With r²SCAN, we obtain for monoclinic AgAl [No. 6] a cell volume per atom of 16.4 Å³/atom. Measurements on AgAl (R-3m) find a volume of 17.18 Å³/atom (diffraction).